- AlHf in P6̄m2: r2SCAN+rVV10 density of electronic states g(E) within roughly 0.4 eV on either side of the Fermi level 0.875 states/eV per atom
- NbTaCN in P3m1, neutral C on the N site, 36 atoms/cell: r²SCAN density of electronic states g(E) within roughly 0.4 eV on either side of the Fermi level 0.525 states/eV per atom
- bct Sn in I4/mmm, substitutional Pb, Pb doping level: 3.12%: r²SCAN density of electronic states g(E) within roughly 0.4 eV on either side of the Fermi level 0.531 states/eV per atom
- Al₅GaN₃As₃ in P3m1, neutral native N interstitial, 48 atoms/cell: PBE+D4 density of electronic states g(E) within roughly 0.4 eV on either side of the Fermi level 0.143 states/eV per atom
- PtTiSe₂Te₂ in P3m1: GGA-PBE density of electronic states g(E) within roughly 0.4 eV on either side of the Fermi level 0.412 states/eV per atom
- YC2 in Immm, Hf substituting for Y, under +1% of biaxial strain in the (100) plane, 1 in 8: r²SCAN density of electronic states g(E) within roughly 0.4 eV on either side of the Fermi level 0.257 states/eV per atom
- NbTa₂TiC₄ in P2/m, B substitutional on C (next to 1 Nb, 3 Ta and 2 Ti), B doping level: 25%: GGA-PBEsol density of electronic states g(E) within roughly 0.4 eV on either side of the Fermi level 0.311 states/eV per atom
- CuIr in P6̄m2, neutral H at an interstitial site, 36 atoms/cell: GGA-PBEsol density of electronic states g(E) within roughly 0.4 eV on either side of the Fermi level 1.049 states/eV per atom
- Au₂Li in P3̄m1, neutral Li vacancy, +1.2% biaxial strain in the (0001) plane (cubic {111}), 27-atom supercell: r2SCAN+SOC (remark: doubtful) density of electronic states g(E) within roughly 0.4 eV on either side of the Fermi level 0.218 states/eV per atom
- ordered GaAs₀.₂₅Sb₀.₇₅ in P3m1: GGA-PBE density of electronic states g(E) within roughly 0.4 eV on either side of the Fermi level 0.056 states/eV per atom
- NbTa₂C₃ in P6̄m2, B substitutional on C (next to 2 Nb and 3 Ta), substituted fraction x = 1/18: r²SCAN density of electronic states g(E) within roughly 0.4 eV on either side of the Fermi level 0.398 states/eV per atom
- ordered Ta₀.₅Nb₀.₅Ru₃ in C2/m, neutral Ru vacancy (next to 1 Nb, 8 Ru and 3 Ta), 32 atoms/cell: GGA-PBE density of electronic states g(E) within roughly 0.4 eV on either side of the Fermi level 1.057 states/eV per atom
- bcc Fe in Im3̄m: GGA-PBE density of electronic states g(E) within roughly 0.4 eV on either side of the Fermi level 0.925 states/eV per atom, spin polarisation near the Fermi level 31.21 %, max. atomic spin moment m_s 2.173 μB, Drude ħω_p (rms average over x, y and z) 6.728 eV, (ρλ)_avg over directions 5.402 10⁻¹⁶ Ω m² [experiment: ordered moment = 2.2 μB (for Fe, polarized neutron diffraction), plasma energy = 4.09 eV (by Drude fit to optical constants)]
- FeIrMn2 in Fm-3m, neutral Ir-on-Fe antisite, 32-atom cell: GGA-PBE density of electronic states g(E) within roughly 0.4 eV on either side of the Fermi level 0.948 states/eV per atom, spin polarisation near the Fermi level 66.19 %, net magnetic moment of the simulation cell (spin only) 57.28 μB, max. atomic spin moment m_s 2.734 μB
- Pd₂Pt in P3̄m1, neutral Pd vacancy (next to 9 Pd and 3 Pt), 24 atoms/cell: GGA-PBE (remark: doubtful) density of electronic states g(E) within roughly 0.4 eV on either side of the Fermi level 1.554 states/eV per atom
- Mo₂TiWTe₈ in P3m1, neutral Te vacancy (site 8 of 8), 36 atoms/cell: vdW-DF-C09 density of electronic states g(E) within roughly 0.4 eV on either side of the Fermi level 0.388 states/eV per atom
- NiCo₅Pt₂ in Immm: GGA-PBEsol density of electronic states g(E) within roughly 0.4 eV on either side of the Fermi level 1.137 states/eV per atom, spin polarisation near the Fermi level -59.96 %, max. atomic spin moment m_s 1.835 μB, E_mix (ref. PtNi₃ and PtCo₃, both Cmmm) -4.684 meV per atom
- ordered Si₀.₅Sn₀.₅ in P3m1, Mg substitutional on Si (site 1 of 6), Mg doping level: 16.7%: LDA density of electronic states g(E) within roughly 0.4 eV on either side of the Fermi level 0.199 states/eV per atom
- Ta₅Si₃ in Fmmm: optB88-vdW density of electronic states g(E) within roughly 0.4 eV on either side of the Fermi level 0.346 states/eV per atom
- MoTi₂Si₆ in C222, W substitutional on Mo, substituted fraction x = 1/4: GGA-PBEsol density of electronic states g(E) within roughly 0.4 eV on either side of the Fermi level 0.310 states/eV per atom
- Ag₁₆Cd₂Na₉ in P6̄2m, distant dopant pair: LDA density of electronic states g(E) within roughly 0.4 eV on either side of the Fermi level 0.270 states/eV per atom
- 1T-PtSe₂ in P3̄m1: LDA density of electronic states g(E) within roughly 0.4 eV on either side of the Fermi level 0.279 states/eV per atom
- Zr3Ti4N7 in C2/m: GGA-PBEsol density of electronic states g(E) within roughly 0.4 eV on either side of the Fermi level 0.406 states/eV per atom
- TiHfN in Cmmm: r²SCAN density of electronic states g(E) within roughly 0.4 eV on either side of the Fermi level 0.443 states/eV per atom